{"formula": "Cs2PtCl2Br2", "sg": "Pmm2", "case": "(001) in-plane biaxial strain of -2%", "xc": "PET-OMAD-S (machine-learned potential)", "minimum optical phonon frequency ω_min at the Γ point (imaginary modes negative) [cm^-1]": 50.38}
{"formula": "Zr3CuAu5Al3", "sg": "Imm2", "xc": "N12", "density of states within about 0.4 eV of the Fermi energy [states/eV per atom]": 0.314}
{"formula": "Ba2SnMnO6", "sg": "Fm-3m", "xc": "HISS", "remark": "not the ground state", "maximum spin magnetic moment on a single atom [μB]": 2.792}
{"formula": "WTlOBr4", "sg": "C2/m", "xc": "rVV10", "V/N [Å³ per atom]": 26.5}
{"formula": "Eu2Au4ZnGaIn2", "sg": "C222", "xc": "MACE-MPA-0 (machine-learned potential)", "V/N [Å³ per atom]": 23.2}
{"formula": "MgTiSe3", "sg": "R-3", "case": "on the lattice of MgSiSe3", "xc": "MS-PBEl", "theoretical direct band gap [eV]": 0.997}
{"formula": "InScAl3N5", "sg": "R3m", "xc": "HSE06 hybrid DFT", "V/N [Å³ per atom]": 12.2}
{"formula": "Cs2CaSe2", "sg": "Ibam", "xc": "DFT (PBEsol)", "polycrystalline shear wave velocity [km s⁻¹]": 1.189, "elastic Debye temperature θ_D [K]": 116.1}
{"formula": "ordered W0.5Mo0.5O2", "sg": "Cmmm", "case": "-2.25% [001] uniaxial strain", "xc": "r2SCAN-L", "remark": "doubtful", "total energy per atom referenced to zero strain [meV/atom]": 7.566}
{"formula": "K2PCl5", "sg": "I4mm", "xc": "HSE06 hybrid DFT", "remark": "doubtful: it includes the strain energy of another functional's geometry", "ΔH_f [eV/atom]": -1.31}
{"formula": "Sr2CaZn3", "sg": "P4/mmm", "xc": "SevenNet-0 (machine-learned potential)", "minimum optical phonon frequency ω_min at the Γ point (imaginary modes negative) [cm^-1]": 45.72}
{"formula": "RbIrS2", "sg": "R-3m", "xc": "DFT (PBEsol)", "electron band mass [mₑ]": 0.35}
{"formula": "Pt2S2ClF3", "sg": "P1", "xc": "rVV10", "remark": "doubtful", "electron band mass [mₑ]": 0.91}
{"formula": "Fr6Te2SeS", "sg": "P3", "xc": "r2SCAN+rVV10", "remark": "doubtful", "electron band mass [mₑ]": 0.64}
{"formula": "NbFe4", "sg": "I4/mmm", "xc": "DFT (PBEsol)", "minimum optical phonon frequency ω_min at the Γ point (imaginary modes negative) [cm^-1]": 140.2}
{"formula": "Nb3Al5As", "sg": "C2", "xc": "r2SCAN+SOC", "ΔH_f [eV/atom]": -0.35}
{"formula": "Ta8Ga", "sg": "I4/mmm", "xc": "r2SCAN meta-GGA", "V/N [Å³ per atom]": 17.7}
{"formula": "CdAl4O7", "sg": "C2/c", "xc": "r2SCAN+D4", "maximum phonon frequency at Γ (simulation cell) [cm^-1]": 933.3}
{"formula": "Y2NiZnSi2", "sg": "Pmm2", "case": "5 GPa", "xc": "r2SCAN meta-GGA", "minimum optical phonon frequency ω_min at the Γ point (imaginary modes negative) [cm^-1]": 119.1}
{"formula": "FeCo2Ga", "sg": "Fm-3m", "case": "+0.8% biaxial strain in the (001) plane", "experimental value": "unstrained FeCo2Ga (Fm-3m): band gap = 0 eV (metallic, no gap)", "xc": "HSE06 hybrid DFT", "theoretical band gap E_g [eV]": 0.00}
{"formula": "Cu2ZnSiS2Te2", "sg": "C2", "case": "(001) in-plane biaxial strain of -1.5%", "xc": "PET-MAD-S 1.6 (machine-learned potential)", "total energy per atom referenced to zero strain [meV/atom]": 3.237, "direction-averaged in-plane stress σ_ip (positive for tension) [GPa]": -1.609}
{"formula": "zincblende HgSe", "case": "(111) in-plane biaxial strain of -2%", "experimental value": "unstrained HgSe (F-43m): volume = 28.07 Å³/atom (diffraction)", "xc": "SCAN", "V/N [Å³ per atom]": 28.5}
{"formula": "WPt4Pd", "sg": "Pmmm", "xc": "r2SCAN+rVV10", "density of states within about 0.4 eV of the Fermi energy [states/eV per atom]": 0.825}
{"formula": "Ag2Pd3Sn2", "sg": "R3m", "xc": "PET-OMAD-S (machine-learned potential)", "minimum optical phonon frequency ω_min at the Γ point (imaginary modes negative) [cm^-1]": 51.55}
{"formula": "LaPtP", "sg": "I4_1md", "xc": "vdW-DF-cx", "V/N [Å³ per atom]": 21.0}
{"formula": "Ge7S5SeTe", "sg": "R3m", "xc": "HSE06 hybrid DFT", "electron band mass [mₑ]": 0.27}
{"formula": "SrZnO2", "sg": "P3_121", "xc": "r2SCAN+D3(BJ)", "ε(0)": 14.2}
{"formula": "LiTiRhPb", "sg": "F-43m", "xc": "r2SCAN meta-GGA", "theoretical band gap E_g [eV]": 1.16}
{"formula": "Mn4Pt4BiSb3", "sg": "P-43m", "xc": "r2SCAN meta-GGA", "density of states within about 0.4 eV of the Fermi energy [states/eV per atom]": 0.312, "spin polarization P close to the Fermi level [%]": 37.30, "modulus of rigidity (Hill average) [GPa]": 32.80, "E_VRH [GPa]": 89.71, "elastic stiffness constant C11 [GPa]": 144.5, "elastic stiffness constant C12 [GPa]": 97.21}
{"formula": "MnPd2Pb", "sg": "Fm-3m", "case": "(001) in-plane biaxial strain of -1.2%", "xc": "DFT (PBEsol)", "magnetic moment [μB per atom]": 1.04}
{"formula": "Mg6IrPd2", "sg": "P-3m1", "xc": "DFT (PBEsol)", "density of states within about 0.2 eV of the Fermi energy [states/eV per atom]": 0.366}
{"formula": "ScInTeS5", "sg": "P1", "xc": "PET-MAD-S 1.6 (machine-learned potential)", "ΔH_f [eV/atom]": -0.81}